Task: estimate the r²SCAN result for hexagonal AlCNbW (space group P6₃mc, #186).
Answer: lattice parameter a 3.050 angstrom and c-axis lattice parameter 13.71 angstrom

Q: What does GGA-PBE give for Cu replacing Fe (CuFe) (8-fold site) in tetragonal Co₂Fe₃Ni (space group P4/mmm, #123) (biaxial ε∥ = -3% on (001), 16.7% Cu)?
A: The lattice parameter a is 2.780 angstrom, the ⟨dNN⟩ (dopant site, 8-fold coordination) is 2.484 angstrom and the ΔV/V (per-atom volumes) is -1.064 %.

Task: estimate the r²SCAN result for monoclinic CN₂Nb₂Zr (space group C2/m, #12).
Answer: lattice parameter a 5.533 angstrom, lattice parameter b 9.500 angstrom, c-axis lattice parameter 3.202 angstrom, calculated density 7.669 g/cm³, mean nearest-neighbour distance 2.212 angstrom and avg. distance from Zr to its 6 NNs 2.271 angstrom

In the lab, HfO2 (P21/c) shows a = 5.117, b = 5.175, c = 5.291 Å (on the paper's own axes).
Q: What does GGA-PBE give for m-hafnium(IV) oxide?
A: The lattice parameter a is 5.161 angstrom, the lattice parameter b is 5.212 angstrom, the c-axis lattice parameter is 5.352 angstrom and the cell angle beta (conventional cell) is 99.66 deg.

Task: estimate the GGA-PBE result for Mg substituting for Bi in La4Bi3 (space group I-43d) (8.33% Mg).
Answer: lattice parameter a 9.891 angstrom, ⟨dNN⟩ (dopant site, 8-fold coordination) 3.481 angstrom and ΔV/V (per-atom volumes) 0.131 %

Q: What does r²SCAN give for K5Cl4I (space group C2/m)?
A: The lattice parameter a is 7.894 angstrom, the lattice parameter b is 4.557 angstrom and the c-axis lattice parameter is 18.82 angstrom.

Task: estimate the GGA-PBEsol result for Sc replacing Ba (ScBa) in tetragonal Ba₂O₆SnZr (space group P4/mmm, #123) (1-in-6 replacement).
Answer: lattice parameter a 4.169 angstrom, c-axis lattice parameter 8.346 angstrom, ⟨dNN⟩ (dopant site, 12-fold coordination) 2.792 angstrom and ΔV/V (per-atom volumes) 1.203 %

When Pt2Si (I4/mmm) is measured, a = 3.93, c = 5.92 Å (ZrH2 type) and the density is 15.196 g/cm³ (α, ZrH2 type, at 34 at.% Si, X-ray density).
Task: estimate the GGA-PBEsol result for Pt2Si (space group I4/mmm).
Answer: lattice parameter a 3.930 angstrom, c-axis lattice parameter 5.943 angstrom, calculated density 15.13 g/cm³, mean nearest-neighbour distance 2.464 angstrom and minimum nearest-neighbour distance 2.464 angstrom